First-principles data

compound; space group; system; functional; remark; result; experiment
SnGeSi8; Cm, No. 8; -; DFT (r2SCAN); -; electron effective mass 0.25 electron masses; -
Mg2Ge; P4/nmm; -; PET-OMAD-S (machine-learned potential); -; lowest optical phonon at the zone centre (negative if imaginary) 96.21 cm⁻¹; -
Rb2PdAsP; P21/m, No. 11; -; DD-RSH-CAM; -; theoretical smallest direct gap 2.342 eV; -
scandium hafnium carbide Sc2HfC2; Immm, No. 71; -; OFR2; -; theoretical band gap 0.0 eV; -
Au6LiAgZn4 intermetallic; I4/mmm, No. 139; -; mBEEF; doubtful: it includes the strain energy of another functional's geometry; energy of mixing from Au3AgZn2 and Au3LiZn2 in the P4/mmm structure -0.311 meV/atom; -
Nb2PtAl3 intermetallic; Cmmm, No. 65; -; r2SCAN+SOC; -; density of states within about 0.2 eV of the Fermi level 0.366 states/eV per atom; -
Mg4Pd3AuAl2 intermetallic; C2, No. 5; -; LAK; -; density of states within about 0.4 eV of the Fermi level 0.333 states/eV per atom; -
L10 NiFe; -; +1% biaxial strain in the (110) plane; hybrid DFT (HSE06); "doubtful: it relaxed to a cell whose proportions differ from the given one's by over 8%; without LO-TO splitting"; highest zone-center phonon 251 cm⁻¹; -
Ge2N2O; Cmc21, No. 36; +0.8% biaxial strain in the (001) plane; GLLB-SC; -; theoretical band gap 4.7 eV; -
SrCa2S3; P-3m1; on the lattice of SrCa2Se3; DFT (r2SCAN); -; theoretical smallest direct gap 3.665 eV; -
Pb2Hg4Se3S3; P1; +1% biaxial strain in the (001) plane; DFT-PBEsol; -; theoretical smallest direct gap 1.315 eV; -
La6As3P; Cm, No. 8; +0.5% uniaxial strain along [100]; DFT-PBEsol; without LO-TO splitting; highest zone-center phonon 252 cm⁻¹; -
CdZn4S2Te3; R3m, No. 160; -; hybrid DFT (HSE06); -; volume 26 Å³ per atom; -
Ta2CrIr intermetallic; P4/mmm, No. 123; -1.2% biaxial strain in the (001) plane; PBEsol+DMFT; -; "largest lasting moment of a d shell in the paramagnet 0.067 μB; largest instantaneous moment of a d shell 1.731 μB; mass enhancement of the quasiparticles 1.029"; -
Li6SbAs; P-6m2, No. 187; 1 + 1 superlattice; WC; -; electron effective mass 0.28 electron masses; -
CaHN; Pnma, No. 62; -; DFT-PBEsol; without LO-TO splitting; highest zone-center phonon 3231 cm⁻¹; -
NiSn2 intermetallic; Fm-3m, No. 225; -; DFT (r2SCAN); -; "density 8.175 g/cm³; mean distance to the nearest neighbour 2.693 Å; lattice constant a 6.220 Å; mean distance from the Ni site to its 8 nearest neighbours 2.693 Å"; -
BaZnBO3F; P-6, No. 174; +1% biaxial strain in the (11-20) plane; DFT (r2SCAN); -; "lattice constant a 5.089 Å; lattice constant c 4.337 Å; density 4.836 g/cm³; mean distance to the nearest neighbour 1.775 Å; shortest distance from B to its first shell of neighbours 1.377 Å; longest distance from B to its first shell of neighbours 1.378 Å"; unstrained BaZnBO3F (P-6): a = 5.066, c = 4.28 Å (diffraction)
In2Bi2S5; P-3m1; -; rVV10; -; "density of states within about 0.2 eV of the Fermi level 0.205 states/eV per atom; shear modulus (Hill average) 20.44 GPa; Young's modulus (Hill average) 53.06 GPa; elastic constant C11 84.89 GPa; elastic constant C12 35.33 GPa; elastic constant C13 29.38 GPa"; -
TlOCl; Pmmn; -; PET-OMat-S+D3(BJ) (machine-learned potential); -; volume 21 Å³ per atom; -
Ba2AgGa; R3m; -; DFT-PBEsol; -; "density of states within about 0.2 eV of the Fermi level 0.690 states/eV per atom; shear modulus (Hill average) 6.75 GPa; Young's modulus (Hill average) 17.50 GPa; elastic constant C11 41.04 GPa; elastic constant C12 15.55 GPa; elastic constant C13 8.46 GPa"; -
Pb3Sn3Se2Te4; C2/m; -; hybrid DFT (HSE06); -; theoretical smallest direct gap 0.460 eV; -
ZrTiSb; P4/nmm; -; HSE12s; -; volume 20 Å³ per atom; -
Ta3Ru2In3 intermetallic; P-62m, No. 189; -; DFT-PBEsol; -; volume 18 Å³ per atom; -
WMo2 intermetallic; P4/mmm, No. 123; on the lattice of TaMo2; DFT-PBEsol; -; resistivity times mean free path, ρλ (along c) 6.917 10⁻¹⁶ Ω m²; -
CaCdMgSi2; I-4m2; -; DFT-PBEsol; -; "elastic constant C33 104.7 GPa; elastic constant C44 5.30 GPa; Poisson's ratio (Hill average) 0.390"; -
InGa2NAs2; Imm2; -; DFT (LDA); -; density of states within about 0.2 eV of the Fermi level 0.088 states/eV per atom; -
TiPt2Se4Te2; P-3m1, No. 164; -; r2SCAN+SOC; -; magnetic moment 0.0 μB per atom; -
lutetium selenide Lu2Se3; C2/m, No. 12; -; DFT-PBEsol; without LO-TO splitting; highest zone-center phonon 199 cm⁻¹; -
NdInOSe2; P4/nmm, No. 129; -; BEEF-vdW; -; "density of states within about 0.2 eV of the Fermi level 0.903 states/eV per atom; spin polarisation near the Fermi level 99.77 %; largest spin moment on one atom 2.930 μB"; -
α-WO3; P4/nmm, No. 129; -2.4% biaxial strain in the (100) plane; DFT (r2SCAN); -; "highest zone-centre vibration of the computed cell 1075 cm⁻¹; energy relative to the unstrained cell 13.12 meV/atom; mean in-plane stress, positive in tension -6.565 GPa"; -
MgSbTe2Br; C2/m; on the lattice of MgSbSe2Br; hybrid DFT (HSE06); -; "mean distance to the nearest neighbour 2.746 Å; mean distance from the Te site to its first shell of neighbours 2.861 Å"; -